{"compound": "D022 VAl₃", "space_group": "I4/mmm", "system": "-0.8% uniaxial strain along [110]", "method": "DFT (PBEsol)", "lowest q = 0 optical phonon frequency ν_opt (minus sign if imaginary) [cm⁻¹]": 222.0}
{"compound": "In1 N2 Sc1", "space_group": "R3̄m", "method": "PET-OMAD-S (machine-learned potential)", "incompressibility [GPa]": 178}
{"compound": "C2 Ca1 Cd1 O6", "space_group": "R3̄", "method": "DFT (PBEsol)", "Debye temperature derived from elastic moduli [K]": 431.7}
{"compound": "wurtzite ZnO", "space_group": "P63mc", "method": "r2SCANh", "calculated min. direct gap [eV]": 2.139, "observed": "band gap 3.3 eV (298 K)"}
{"compound": "Al2PSb", "space_group": "P-4m2", "system": "-1% uniaxial strain along [100]", "method": "DFT (PBEsol)", "polycrystalline P-wave velocity [km s⁻¹]": 5.756, "polycrystalline transverse sound velocity [km s⁻¹]": 3.195, "Debye temperature derived from elastic moduli [K]": 365.6}
{"compound": "fcc Ca", "space_group": "Fm3̄m", "system": "+3% shear strain between [001] and [110]", "method": "DFT (PBEsol)", "mean free path le of conduction electrons at 300 K [nm]": 16.70}
{"compound": "rutile SnO₂", "method": "DFT (PBE)", "atomic volume [A^3/atom]": 12.9, "observed": "volume 11.92 Å³/atom (diffraction)"}
{"compound": "Ge1 Si3", "space_group": "P4̄m2", "method": "DFT (PBE)", "atomic volume [A^3/atom]": 21.3}
{"compound": "hexagonal diamond Si", "space_group": "P63/mmc", "system": "+3% biaxial strain in the (10-10) plane, other dimensions held", "method": "DFT (r2SCAN)", "strain energy per atom [meV atom⁻¹]": 26.31, "average in-plane stress (tensile positive) [GPa]": 6.550}
{"compound": "Os", "space_group": "P6₃/mmc", "system": "at 4.5 GPa", "method": "DFT (PBEsol)", "ρph(300 K) in the ab plane [μΩ·cm]": 7.622, "phonon-limited electrical resistivity ρc at 300 K [μΩ·cm]": 5.123, "electron-phonon coupling strength λ": 0.401, "mean free path le of conduction electrons at 300 K [nm]": 9.084, "observed": "Os (P63/mmc) at ambient pressure: resistivity 8.1 μΩ cm (polycrystal, 273 K, handbook value), electron–phonon coupling constant 0.39 (empirical, from tunnelling, Tc and specific heat); Os (hexagonal, P63/mmc) at ambient pressure: resistivity 9.5 μΩ cm (298 K)"}
{"compound": "C1 Hf1 Zr1", "space_group": "R3m", "system": "on the lattice of HfTiC", "method": "DFT (PBEsol)", "electron-phonon resistivity at 300 K [μΩ·cm]": 14.9}
{"compound": "C", "space_group": "Fd-3m", "method": "DFT (PBEsol)", "unit cell dimension a [angstrom]": 3.557, "mass density [g/cc]": 3.546, "mean NN distance [angstrom]": 1.540, "minimum first-shell distance around C [angstrom]": 1.540, "longest C–X distance (X = first-shell neighbor) [angstrom]": 1.540, "observed": "a = 3.56 Å (diamond, 298 K), density 3513 kg/m³ (diamond, 293 K)"}
{"compound": "Ge3Si", "space_group": "P-4m2", "method": "DFT (PBEsol)", "c33 [GPa]": 126.5, "c44 [GPa]": 65.25, "νH": 0.211, "hardness (Vickers, empirical estimate) [GPa]": 8.050, "polycrystalline P-wave velocity [km s⁻¹]": 5.597, "polycrystalline transverse sound velocity [km s⁻¹]": 3.388}
{"compound": "α-cristobalite SiO2", "space_group": "P41212", "method": "DFT (LDA)", "calculated band-gap energy [eV]": 5.58, "observed": "SiO2 (phase not stated): band gap 9.0 eV (300 K)"}
{"compound": "Sb2 Ta1", "space_group": "C2/m", "method": "PET-OMAD-S (machine-learned potential)", "atomic volume [A^3/atom]": 22.1}
{"compound": "rutile HfO₂", "space_group": "P4₂/mnm", "method": "DFT (PBEsol)", "direction-averaged hole mass mh (harmonic mean) [mₑ]": 1.936}
{"compound": "B2 N1 P1", "space_group": "P3m1", "system": "+0.8% uniaxial strain along [1-100]", "method": "DFT (PBEsol)", "unit cell dimension a [angstrom]": 2.892, "cell parameter along the c axis [angstrom]": 4.850, "mass density [g/cc]": 3.163, "mean NN distance [angstrom]": 1.689, "minimum first-shell distance around P [angstrom]": 1.846, "longest P–X distance (X = first-shell neighbor) [angstrom]": 1.973}
{"compound": "B1 In1 N2", "space_group": "I4̄2d", "method": "DFT (PBEsol)", "atomic volume [A^3/atom]": 9.6}
{"compound": "rock salt RbCl", "space_group": "Fm3̄m", "method": "PBEsol+D3", "atomic volume [A^3/atom]": 35.2, "observed": "volume 35.60 Å³/atom (diffraction)"}
{"compound": "Co1 Cu1 In2", "space_group": "Fm3̄m", "method": "DFT (PBEsol)", "calculated band-gap energy [eV]": 0.00}
{"compound": "MgAl₂O₄ spinel", "system": "-3% uniaxial strain along [001]", "method": "LAK", "remark": "doubtful", "direction-averaged hole mass mh (harmonic mean) [mₑ]": 2.715}
{"compound": "HgZnSSe", "space_group": "P3m1", "method": "DFT (PBEsol)", "c44 [GPa]": 18.00, "νH": 0.348, "polycrystalline P-wave velocity [km s⁻¹]": 3.607, "polycrystalline transverse sound velocity [km s⁻¹]": 1.739, "Debye temperature derived from elastic moduli [K]": 202.4}
{"compound": "Li1 P1 Sr1", "space_group": "P6₃/mmc", "method": "DFT (r2SCAN)", "calculated band-gap energy [eV]": 1.70}
{"compound": "AuCu3-type LuPt₃", "method": "DFT (PBEsol)", "mass density [g/cc]": 19.34, "mean NN distance [angstrom]": 2.847, "unit cell dimension a [angstrom]": 4.027, "avg. NN distance at the Lu site (12 neighbors) [angstrom]": 2.847, "observed": "a = 4.027 Å (X-ray powder diffraction)"}